Simulation summary

formula  symmetry  case  measured  method  calculated electronic band gap [eV]
red bronze KMo<sub>3</sub>O<sub>9</sub>  -  on the r2SCAN+U structure  -  B3LYP  1.37
delafossite CuFeO<sub>2</sub>  -  -  optical gap 1.47 eV (at an unstated temperature)  r2SCANh  1.57
zinc-blende ZnS  F-43m  -  band gap 3.68 eV (cubic, 298 K)  HSE06+D3  3.46
rocksalt ZrC  -  -  -  optB86b-vdW  0.00
Magnéli phase Ti<sub>4</sub>O<sub>7</sub>  -  on the r2SCAN+U structure  Ti4O7 (phase not stated): optical gap 0.25 eV (low-temperature phase, approximate, optical absorption onset)  r2SCANh  0.93
α-MnSO<sub>4</sub>  -  -  -  DFT-PBEsol  2.17
rhombohedral In(OH)<sub>3</sub>  R-3, #148  on the r2SCAN structure  In(OH)3 (Im-3): band gap 5.17 eV  G0W0@PBE  5.26
β-CdTeO3  Pnma  on the r2SCAN structure  CdTeO3 (phase not stated): band gap 3.9 eV (direct)  G0W0@r2SCAN, plus r2SCAN's shift by spin-orbit coupling  4.33